{"formula": "MgTa2O4", "sg": "Pnnm", "xc": "HSE", "volume per atom [A^3/atom]": 11.1}
{"formula": "Zr5Zn4", "sg": "I4/mmm", "case": "(105) surface", "xc": "r²SCAN", "surface energy [J/m^2]": 1.91}
{"formula": "sphalerite-type cadmium selenide", "xc": "r2SCAN+rVV10", "density ρ [g/cm^3]": 5.60, "cohesive energy Ec [eV per atom]": 2.74, "experimental value": "density = 5.66 g/cm³ (zinc blende); CdSe (P63mc): cohesive energy = 2.51 eV per atom (heats of formation)"}
{"formula": "Sb4AsTe4", "sg": "P-3m1", "xc": "r²SCAN", "square root of the Fermi-surface average of v_F² [10⁵ m/s]": 7.98, "ωp,a [eV]": 5.15, "plasma frequency for light polarized along b [eV]": 5.15, "ωp (E ∥ c) [eV]": 3.90}
{"formula": "realgar (tetraarsenic tetrasulfide)", "sg": "P2_1/c", "xc": "HSE", "calculated energy gap [eV]": 2.26, "experimental value": "band gap = 2.4 eV (single crystal, photoconductivity threshold)"}
{"formula": "Cd2Se3S", "sg": "Pc", "xc": "r2SCAN+rVV10", "rigidity modulus [GPa]": 23, "E-modulus [GPa]": 62}
{"formula": "Ti4WN5", "sg": "I4/m", "xc": "r²SCAN", "formation energy per atom [eV per atom]": -1.57}
{"formula": "WOs2Al3Ge2(110) surface", "sg": "P4/mmm", "xc": "r²SCAN", "E_vac − EF [eV]": 4.78}